Computed values

1. ordered Sn0.125Si0.875 (No. 215), under uniaxial strain of +1.5% in the [110] direction, other dimensions fixed: r2SCAN lowest optical phonon at the zone centre (negative if imaginary) 108.5 cm⁻¹
2. CrSi2-type TaGe2, under uniaxial strain of +3% in the [0001] direction, other dimensions fixed: PBEsol mean distance to the nearest neighbour 2.714 Å, shortest distance from Ta to its first shell of neighbours 2.723 Å, longest distance from Ta to its first shell of neighbours 2.872 Å
3. ordered In0.2Ga0.8P (No. 44), uniaxially strained by +4.5% along [100]: GFN1-xTB (tight binding) energy relative to the unstrained cell 12.99 meV/atom, uniaxial stress, positive in tension 3.943 GPa
4. ZnPbSeTe (P3m1): WC (remark: doubtful: the cell is unstable against strain in DFT) elastic constant C11 62.67 GPa, elastic constant C12 29.04 GPa, elastic constant C13 23.20 GPa, elastic constant C33 68.12 GPa, elastic constant C44 -24.88 GPa
5. BiScBa2O6 (No. 123): PBE lowest optical phonon at the zone centre (negative if imaginary) 75.85 cm⁻¹
6. ordered In0.25Ga0.125Al0.625N (No. 156), biaxial ε∥ = +1.6%, (0001) plane: LAK calculated band gap 1.64 eV
7. Cu4MgO5 (No. 186): PBEsol volume 11.3 Å³/atom
8. Na3OCl (Pm-3m), +1% biaxial strain in the (111) plane: LDA volume 17.1 Å³/atom; vs measured: unstrained Na3OCl (Pm-3m): volume 18.18 Å³/atom (diffraction)
9. SnGeO3 (No. 12), biaxial ε∥ = -1.5%, (001) plane: r2SCAN+rVV10 hole mass (harmonic mean over directions) 0.362 m_e, energy relative to the unstrained cell 3.104 meV/atom, mean in-plane stress, positive in tension -2.207 GPa
10. VOBr, sheet, +4% uniaxial strain along a shortest lattice vector: CHGNet 0.3.0 (machine-learned potential) energy relative to the unstrained cell 5.693 meV/atom, uniaxial stress, positive in tension 2.154 N/m
11. 8H-ZnS: PBE0@PBE calculated band gap 3.91 eV; vs measured: band gap 3.83 eV (8H)
12. AlGaInP3 (No. 156): GFN1-xTB (tight binding) volume 23.2 Å³/atom
13. Ga2Co3Mn3 (No. 166): MACE-MPA-0 (machine-learned potential) formation energy -0.11 eV/atom
14. Pt4ZrY (No. 216), 15 GPa: r2SCAN+rVV10 density of states within about 0.2 eV of the Fermi level 0.554 states/eV per atom
15. WTeSe, sheet, +1.5% biaxial strain in its plane: PBEsol energy relative to the unstrained cell 5.507 meV/atom, mean in-plane stress, positive in tension 1.856 N/m
16. In3AlO6 (Cm): PW91 (remark: doubtful: it includes the strain energy of another functional's geometry) formation energy -1.84 eV/atom